First-principles data

HSE06 gives RbZn2BO3Cl2 in R32 (at 3 GPa) a calculated smallest valence-to-conduction band gap at the same k-point of 6.026 eV.
HSE06 predicts that Sc2InAlN4 in R-3m (+1.5% biaxial strain in the (0001) plane, other dimensions held) has a calculated smallest valence-to-conduction band gap at the same k-point of 3.432 eV.
mBEEF gives SrPb2SnTe4 in P4/mmm a calculated smallest valence-to-conduction band gap at the same k-point of 0.951 eV.
HSE06 gives Zn4SnSiO8 in F-43m a calculated smallest valence-to-conduction band gap at the same k-point of 3.302 eV.
r²SCAN predicts that LiAg3I4 in I-42m (biaxially strained by +3% in the (001) plane, cell otherwise fixed) has a calculated smallest valence-to-conduction band gap at the same k-point of 2.365 eV.
HISS predicts that Zn6TiO8 in Fm-3m has a calculated smallest valence-to-conduction band gap at the same k-point of 4.339 eV.
GW (G0W0@PBE) predicts that ScAlN2 in P4/mmm (+3.6% biaxial strain in the (001) plane) has a calculated smallest valence-to-conduction band gap at the same k-point of 1.772 eV.
HSE06+D3(BJ) predicts that Hf2SnS2Se4 in P3m1 (under uniaxial strain of -2% in the [11-20] direction) has a calculated smallest valence-to-conduction band gap at the same k-point of 1.763 eV, an E(ε) − E(0) of 3.878 meV/atom and a σ (uniaxial, tension positive) of -2.735 GPa.
r2SCANh gives Sr2OIBr in Ima2 (-0.75% biaxial strain in the (100) plane) a calculated smallest valence-to-conduction band gap at the same k-point of 4.831 eV, an E(ε) − E(0) of 0.458 meV/atom and a half-trace of the in-plane stress tensor (compression negative) of -0.336 GPa.
LDA+SOC gives RbIrS2 in R-3m (lattice fixed to that of KIrS2) a calculated smallest valence-to-conduction band gap at the same k-point of 1.248 eV.
MGGAC predicts that SnPtTe4 in Imma (remark: doubtful: the gap is so narrow that the bands may be crossed or inverted) has a calculated smallest valence-to-conduction band gap at the same k-point of 0.034 eV.
HSE06 predicts that lithium orthoniobate in I4/mmm ((110) biaxial strain, ε = +0.75%) has a calculated smallest valence-to-conduction band gap at the same k-point of 2.729 eV, an E(ε) − E(0) of 0.736 meV/atom and a half-trace of the in-plane stress tensor (compression negative) of 1.748 GPa.
As measured, unstrained In2O3 (cubic bixbyite, Ia-3) has a band gap of 2.7 eV (single crystal, photoemission). HSE06 predicts that indium oxide in Pbcn ((010) biaxial strain, ε = -1.5%) has a calculated smallest valence-to-conduction band gap at the same k-point of 2.603 eV, an E(ε) − E(0) of 5.472 meV/atom and a half-trace of the in-plane stress tensor (compression negative) of -4.854 GPa.
HSE06 predicts that Ga2PSb in Cm has a calculated smallest valence-to-conduction band gap at the same k-point of 1.070 eV.
r²SCAN gives In3Al3Sb2As4 in P3m1 (at a pressure of 4 GPa) a calculated smallest valence-to-conduction band gap at the same k-point of 0.860 eV.
r2SCAN+rVV10 predicts that H2ScBr5 in P1 has a calculated smallest valence-to-conduction band gap at the same k-point of 3.273 eV.
r2SCAN0 gives Cd6Be2Se5Te3 in P3m1 a calculated smallest valence-to-conduction band gap at the same k-point of 1.874 eV.
HSEsol gives LiMgBN2 in I-4m2 a calculated smallest valence-to-conduction band gap at the same k-point of 4.561 eV.
HISS+SOC predicts that Cs2AuAs in Cmcm has a calculated smallest valence-to-conduction band gap at the same k-point of 1.635 eV.
DD-r2SCANH gives MgZnSe2 in P-4m2 (under +1.5% shear between [100] and [001]) a calculated smallest valence-to-conduction band gap at the same k-point of 3.382 eV.
HSE06 gives NaYRuH6 in F-43m a calculated smallest valence-to-conduction band gap at the same k-point of 4.009 eV, a VRH shear modulus G of 49.63 GPa, a polycrystalline Young's modulus (Hill) of 120.9 GPa, a C11 of 141.0 GPa, a C12 of 36.81 GPa and a C44 of 48.06 GPa.
As measured, SnO (P4/nmm) has a smallest direct gap of 2.5 eV. r2SCAN+rVV10 predicts that tin monoxide in P6_3mc has a calculated smallest valence-to-conduction band gap at the same k-point of 1.844 eV.
In experiments on Cd0.75Hg0.25Te (alloy, F-43m), the optical gap is 1.15 eV (film, electrodeposited as x = 0.72, annealed at 300 C with Hg loss, optical absorption). HSE06 gives HgCd3Te4 in Pmm2 a calculated smallest valence-to-conduction band gap at the same k-point of 1.074 eV.
SG4 gives Ca3SeC3 in P-6m2 (under uniaxial strain of -1.5% in the [0001] direction) a calculated smallest valence-to-conduction band gap at the same k-point of 1.911 eV.